Calculated properties

We ran r2SCAN on hexagonal ZrO (biaxial ε<sub>∥</sub> = +0.5%, (0001) plane) and found that its strain normal to the (0001) plane is -0.346 %.

When Mg<sub>8</sub>Ag<sub>6</sub>AlIn (I4/mmm, tetragonal) is calculated with LDA, the computed band gap is 0.00 eV.

We ran BLYP on ordered Sr<sub>0.25</sub>Ca<sub>0.75</sub>Ag (P3m1, trigonal) and found that its density of states within about 0.2 eV of the Fermi level is 0.610 states/eV per atom.

When Zr<sub>4</sub>O<sub>2</sub>SbS (P-6m2, hexagonal) (+2.25% [0001]/[1-100] shear strain) is calculated with v2-sregTM, the density of states within about 0.2 eV of the Fermi level is 0.500 states/eV per atom.

We ran PET-OMat-S (machine-learned potential) on LaCoAlGa (Cmc2<sub>1</sub>, orthorhombic) and found that its shear modulus (Hill average) is 32.18 GPa, its Young's modulus (Hill average) is 84.34 GPa, its Poisson's ratio (Hill average) is 0.311, its longitudinal speed of sound in a polycrystal is 4.277 km/s, its transverse speed of sound in a polycrystal is 2.242 km/s and its elastic Debye temperature is 279.3 K.

When SiBr<sub>4</sub> (C2/c, monoclinic) (at p = 8 GPa) is calculated with PET-OMat-S+D3(BJ) (machine-learned potential), the volume is 23.6 Å³/atom. Experiment gives SiBr4 (P21/c) at ambient pressure a volume of 33.91 Å³/atom (147 K, diffraction).

When CdBi<sub>2</sub>S<sub>4</sub> (R-3m, rhombohedral) is calculated with LDA, the hole mass (harmonic mean over directions) is 0.315 m_e, the shear modulus (Hill average) is 32.12 GPa, the Young's modulus (Hill average) is 82.39 GPa, the elastic constant C11 is 120.1 GPa and the elastic constant C12 is 47.75 GPa.

We ran PBEsol on Hf<sub>3</sub>Co<sub>8</sub>Au (R3m, rhombohedral) and found that its volume is 12.8 Å³/atom.

When V2Sn2S7Se (P3m1) (at 1 GPa) is calculated with HSE06, the net magnetic moment is 0.17 μB/atom.

When Kr (Fm-3m, cubic) (at p = 4 GPa) is calculated with LDA, the computed band gap is 7.20 eV. When Kr (solid, Fm-3m) at ambient pressure is measured, the band gap is 11.7 eV (20 K, optical absorption).

When NaCl-type YS is calculated with AM05, the computed band gap is 0.00 eV. In experiments on YS (Fm-3m), the band gap is 0 eV (a metal, no gap).

We ran PBEsol on Rb<sub>2</sub>TlPO<sub>4</sub> (Imm2, orthorhombic) (same cell size and shape as K<sub>2</sub>TlPO<sub>4</sub>) and found that its computed band gap is 3.76 eV.

When Ag3NbO4 (I-42m) is calculated with r2SCAN+rVV10, the formation energy is -1.27 eV/atom.

When C<sub>2</sub>H<sub>5</sub>N<sub>7</sub>O<sub>4</sub> (P2<sub>1</sub>/c, monoclinic) (at p = 1 GPa) is calculated with HSE06+D3(BJ) (remark: doubtful: the cell isn't fully relaxed), the computed band gap is 3.40 eV.

We ran r2SCAN+D3(BJ) on MgGeO<sub>3</sub> ilmenite and found that its energy relative to the P4mm structure is -320.6 meV/atom.

When TiWAl<sub>10</sub> (P312, trigonal) (biaxial ε<sub>∥</sub> = +1%, (0001) plane) is calculated with PBEsol (remark: doubtful), the net magnetic moment is 0.04 μB/atom.

We ran EAM (force field) on Co2NiPd (P4/nmm) and found that its lowest optical phonon at the zone centre (negative if imaginary) is 72.93 cm⁻¹.

We ran M06-SX on PbHgS<sub>2</sub> (P4/mmm, tetragonal) (same cell size and shape as PbCdS<sub>2</sub>) and found that its computed band gap is 0.00 eV.

When NaLiZnS<sub>2</sub> (P3m1, trigonal) (biaxial ε<sub>∥</sub> = -0.75%, (0001) plane) is calculated with HSE06, the volume is 18.2 Å³/atom.

We ran EAM (force field) on Ni<sub>3</sub>Co<sub>4</sub>Pt<sub>3</sub> (P3m1, trigonal) and found that its shear modulus (Hill average) is 55.63 GPa, its Young's modulus (Hill average) is 151.8 GPa, its elastic constant C11 is 263.9 GPa, its elastic constant C12 is 169.6 GPa, its elastic constant C13 is 133.2 GPa and its elastic constant C33 is 276.6 GPa.

When Li<sub>2</sub>MnSiSe<sub>4</sub> (I-42m, tetragonal) (biaxial ε<sub>∥</sub> = +2.25%, (001) plane) is calculated with PBEsol, the hole mass (harmonic mean over directions) is 0.634 m_e, the largest spin moment on one atom is 4.225 μB, the energy relative to the unstrained cell is 4.101 meV/atom and the mean in-plane stress, positive in tension is 1.284 GPa.

We ran PBEsol on ordered InP<sub>0.5</sub>As<sub>0.5</sub> (P-3m1, trigonal) (ordered P-3m1 structure with 12% unlike-atom pairs) and found that its computed band gap is 0.00 eV.

When Rb<sub>3</sub>K<sub>2</sub>CuAsP (R-3m, rhombohedral) (ordered R-3m structure with 100% unlike-atom pairs) is calculated with PBEsol, the bulk modulus is 19 GPa.

We ran r2SCAN on Co<sub>2</sub>NiSi<sub>2</sub> (R3m, rhombohedral) and found that its density of states within about 0.2 eV of the Fermi level is 0.474 states/eV per atom.

When C<sub>2</sub>H<sub>6</sub>Se<sub>6</sub> (P2<sub>1</sub>/c, monoclinic) is calculated with MS1 (remark: doubtful), the hole mass (harmonic mean over directions) is 2.158 m_e.

When C<sub>2</sub>Cl<sub>4</sub>N<sub>3</sub>P (Cmcm, orthorhombic) (-3% strain along [001], no Poisson relaxation) is calculated with LDA (remark: doubtful), the mean electron effective mass is 4.73 m_e.

We ran SCAN on HfRuNiSi<sub>2</sub> (Cccm, orthorhombic) and found that its computed band gap is 0.00 eV.

We ran r2SCAN0 on NiZnC<sub>4</sub>N<sub>4</sub> (P4<sub>2</sub>/mcm, tetragonal) (at p = 3 GPa) and found that its computed smallest direct gap is 6.091 eV.

When ZrSeS (P-4m2, tetragonal) (ε_[100] = +1%, uniaxial) is calculated with PET-MAD-S 1.6 (machine-learned potential), the energy relative to the unstrained cell is 0.537 meV/atom and the uniaxial stress, positive in tension is 0.686 GPa.

We ran PBEsol on ordered In<sub>0.5</sub>Al<sub>0.5</sub>Sb (R3m, rhombohedral) and found that its mean electron effective mass is 0.03 m_e.

When NaLi3O4 (P-1) (P-1 order with 56% unlike pairs) is calculated with r2SCAN, the mean electron effective mass is 1.03 m_e.

We ran OFR2 on ScB<sub>3</sub>N<sub>4</sub> (P-43m, cubic) (ordered P-43m structure) and found that its median energy of the optical transitions is 8.200 eV.